First-principles data

formula & symmetry & case & functional & remark & magnetic moment [μB per atom] & lab value \\
\hline
hexagonal Y$_{2}$MnCoO$_{6}$ & P-6m2, no. 187 & under biaxial strain of +2% in the (11-20) plane, other dimensions fixed & DFT (PBEsol) & not the ground state & 0.6 & - \\
rhombohedral BaFe$_{2}$HfO$_{6}$ & R3, no. 146 & - & SCAN & - & 0.0 & - \\
orthorhombic Nb$_{2}$VN$_{3}$ & Immm, no. 71 & - & DFT (r2SCAN) & - & 0.3 & - \\
tetragonal BaSr$_{2}$Mn$_{2}$O$_{7}$ & I4/mmm, no. 139 & - & PBE+U & - & 0.6 & - \\
rhombohedral La$_{2}$TiScO$_{6}$ & R-3, no. 148 & - & DFT (PBE) & - & 0.1 & - \\
rhombohedral MnO & R-3m, no. 166 & - & PBE0 & - & 0.0 & - \\
tetragonal Be$_{3}$CoFe$_{8}$O$_{16}$ & P-4m2, no. 115 & - & PBE+U & - & 1.3 & - \\
tetragonal ScAgV$_{2}$O$_{6}$ & I-42m, no. 121 & - & DFT (PBE) & - & 0.2 & - \\
tetragonal Fe$_{7}$PtPd$_{6}$ & P4/mmm, no. 123 & under biaxial strain of +1.5% in the (001) plane, other dimensions fixed & DFT (PBEsol) & - & 1.6 & - \\
orthorhombic La$_{2}$NiO$_{4}$ & Fmmm, no. 69 & -2.4% isotropic strain within the (110) plane & DFT (PBEsol) & - & 0.0 & - \\
rhombohedral Mo$_{3}$Cr$_{3}$Pb$_{2}$ & R32, no. 155 & - & DFT (PBE) & - & 0.3 & - \\
orthorhombic FeCoPtNi & Pmmm, no. 47 & - & WC & - & 1.4 & Fe0.25Co0.25Ni0.25Pt0.25 (alloy, Fm-3m): saturation moment per atom = 1.456 μB (50 K, isothermal magnetization curve) \\
cubic MnZn$_{3}$ & Pm-3m, no. 221 & - & WC & not the ground state & 0.6 & - \\
triclinic ZrTi$_{2}$NbO$_{8}$ & P-1, no. 2 & - & DFT (PBE) & - & 0.1 & - \\
tetragonal Cu$_{2}$Mn$_{2}$AsSb & P4mm, no. 99 & - & DFT (r2SCAN) & - & 0.0 & - \\
Fe3CoPtNi & P3m1 & -1.5% biaxial strain in the (0001) plane & DFT (PBEsol) & - & 1.6 & - \\
rhombohedral ZnMn$_{3}$O$_{7}$ & R-3, no. 148 & -2% isotropic strain within the (0001) plane & DFT (PBEsol) & - & 0.8 & - \\
MnNbS4 & Amm2 & - & DFT (PBE) & - & 0.0 & - \\
tetragonal Ni$_{2}$AlFe & P4/mmm, no. 123 & in the unit cell of Ni$_{2}$MnFe & DFT (r2SCAN) & - & 0.9 & - \\
cubic Mn$_{3}$Al & Fm-3m, no. 225 & - & DFT (PBE) & not the ground state & 0.7 & - \\
trigonal ZrTiCl$_{6}$ & P-31m, no. 162 & - & hybrid DFT (HSE06) & - & 0.0 & - \\
CoAl & Cm & +2% biaxial strain in the (010) plane & DFT-LDA & - & 0.1 & - \\
rhodochrosite (MnCO3) & R-3c & -1.5% biaxial strain in the (10-10) plane, other dimensions held & LDA+U & - & 0.0 & - \\
trigonal Rb$_{2}$Sb$_{2}$Fe$_{2}$O$_{7}$ & P-3m1, no. 164 & - & DFT (r2SCAN) & - & 0.0 & - \\
Na2Gd2Ti3O10 & I4/mmm & - & PBE+U & - & 0.8 & - \\
trigonal SnReS$_{3}$Se & P3m1, no. 156 & - & rVV10 & - & 0.1 & - \\
rhombohedral Fe$_{2}$RuNi & R-3m, no. 166 & in the unit cell of Fe$_{2}$CoNi & DFT (PBEsol) & doubtful & 0.9 & - \\
α-FeSO$_{4}$ & Cmcm, no. 63 & opposite spins on successive (010) layers & DFT (PBE) & - & 0.0 & - \\
orthorhombic Co$_{4}$GeSi & Pmn2$_{1}$, no. 31 & - & LAK & - & 0.6 & - \\
VO2 & I4/m & spins alternating (001) planes & DFT (PBE) & - & 0.0 & - \\
K2VOF5 & C2/c & - & DFT (r2SCAN) & - & 0.0 & - \\
L12 Pd3Fe & Pm-3m & - & DFT-LDA & - & 1.1 & saturation moment per atom = 1.147 μB (experimental moment per unit cell) \\